15R-ZnS in R3m, (11-23) surface by DFT-r2SCAN → γ_surf 0.67 J m⁻²
tetragonal neodymium chromate(V) in No. 141 by r²SCAN+U (remark: 4f moments left out) → maximum local magnetic moment 0.75 μB, magnetic polarization J 0.00 T, energetic preference for ferromagnetism over the lowest-lying alternative ordering -10 meV per magnetic atom; vs expt.: ordered moment 0.66 μB (for Cr, at 2 K, by neutron diffraction, on a powder)
hexagonal Sr₃Ir₂O₈ in No. 174, temperature: 300 by Boltzmann equation in the hybrid HSE06 → mean relative phonon linewidth at 300 K (HSE06) 1.4 %, relative coherence contribution to the lattice thermal conductivity at 300 K (BTE, HSE06) 7.51 %
hexagonal CeTa₃Se₆ in No. 182, temperature: 300 by DFT-r2SCAN → 4ph scattering rate Γ_4ph normalised by the total rate for heat-carrying modes at 300 K (BTE with r2SCAN force constants) 2.7 %, Λ at κ_cum/κL = 0.5 (r2SCAN phonon BTE, 300 K) 62.6 nm
cubic NiCuGaAl in No. 216 by DFT-r2SCAN → atomic volume 12.3 A^3/atom
Sc7B8O3 in R-3m by DFT-r2SCAN → atomic volume 10.3 A^3/atom
tetragonal Cu₆BeSe₂ in No. 115, spin-orbit: if heavy by DFT-r2SCAN → ρph(300 K) along the best-conducting direction (r2SCAN, SOC-corrected where applicable) 18.74 micro-ohm cm, resistivity anisotropy ρ_max/ρ_min (r2SCAN, with any spin-orbit correction) 9.54, phonon-limited resistivity at 77 K from the Ziman formula (r2SCAN, including any spin-orbit correction) 4.51 micro-ohm cm, relative increase in electron-phonon resistivity with temperature at 300 K in r²SCAN (spin-orbit correction included, if any) 0.362 % per K, Drude relaxation time at 300 K (r2SCAN, with any spin-orbit correction) 25.7 fs, unscreened plasma frequency (r2SCAN, spin-orbit corrected where applicable) 2.67 eV
hexagonal ScReC₂ in No. 194 by G₀W₀@r²SCAN (remark: a lower bound) → inelastic lifetime τ of 2 eV holes in the G0W0 approximation 32.9 fs, G0W0 hole inelastic mean free path at 2 eV 10.9 nm
Ga2Al3SeI9 in P3 by DFT-r2SCAN → atomic volume 52.1 A^3/atom
orthorhombic YSc₄O in No. 63 by r²SCAN with the coupling to phonons → Sommerfeld coefficient γ (r2SCAN, SOC-corrected where applicable) 17.31 mJ/(mol K²)
Sc4GaGe3O4 in P-42m by DFT-r2SCAN → D_calc 4.69 g cm⁻³, decomposition energy ΔEd (compound minus competing phases) 97 meV atom⁻¹, atomisation energy per atom 5.75 eV/atom, total DOS at the Fermi energy 0.19 per eV per atom
SiC2 in Pbam by r²SCAN+rVV10 → min. optical phonon freq. (Γ point) 68 cm⁻¹, highest Γ-point phonon frequency without LO–TO splitting 1353 cm⁻¹